compound & space group & system & functional & remark & result & experimental value \\
\hline
ZrNCl & R$\bar{3}$m, no. 166 & - & HSE06@PBE & - & calculated largest gap near E$_F$ 3.008 eV; calculated ε(lowest unoccupied) − ε(highest occupied) 3.008 eV & band gap = 2.5 eV \\
AlGaP2 & P3m1 & (11-20) surface, 9.7 Å film & MS2 & doubtful: it includes the strain energy of another functional's geometry & γ$_{surf}$ 0.9 J m-2 & - \\
HgZn2SeTe2 & Cm & neutral Se-on-Hg antisite, under +4.5% of biaxial strain in the (10-10) plane (on the ordered crystal's own axes), 24-atom cell & r2SCAN+D4 & - & calculated largest gap near E$_F$ 0.514 eV; calculated ε(lowest unoccupied) − ε(highest occupied) 0.514 eV & - \\
Pt$_2$Se$_3$Te & - & sheet & PBE+D3(BJ) & - & calculated bandgap 0.0 eV & - \\
(100)-oriented In$_5$P$_3$Sb$_2$ surface & I$\bar{4}$m2, no. 119 & 4.3 Å film & PBE+D3 & - & calculated bandgap 1.1 eV & - \\
Al$_4$InAs$_3$Sb$_2$ & Cm, no. 8 & - & GGA-PBEsol & - & volume 26 Å3/atom & - \\
BaCd$_2$P$_2$ & P$\bar{3}$m1, no. 164 & point defect $\mathrm{As_{P}}$, 1 in 12 & PBE+D3(BJ) & - & calculated largest gap near E$_F$ 0.841 eV; calculated ε(lowest unoccupied) − ε(highest occupied) 0.841 eV & undoped BaCd2P2 (P-3m1): band gap = 1.46 eV (powder, photoluminescence) \\
GeSiO4 & P-421m & (001) surface, 11.2 Å film & PET-OMat-S (machine-learned potential) & - & γ$_{surf}$ 2.3 J m-2 & - \\
W$_2$SiGe & Pmm2, no. 25 & neutral point defect $\mathrm{V_{W}}$ (next to 2 Ge and 4 Si), 32-atom cell, from the pure elements & DFT-LDA & doubtful: it includes the strain energy of another functional's geometry & defect formation enthalpy ΔH$_f$ 2.3 eV & - \\
(11$\bar{2}$0)-oriented MgCdS$_2$ surface & P3m1, no. 156 & 4.1 Å film & HSE & - & calculated bandgap 3.9 eV & - \\
(010)-oriented B27-TiB surface & - & 7.6 Å film & r²SCAN & - & mean density of states in a window of roughly ±0.2 eV centred on E$_F$ 0.566 states/eV per atom & - \\
Cd$_4$HgS$_5$ & Cm, no. 8 & neutral point defect $\mathrm{Hg_{i}}$, 30-atom cell & GGA-PBE & - & calculated largest gap near E$_F$ 0.468 eV; calculated ε(lowest unoccupied) − ε(highest occupied) 0.468 eV & - \\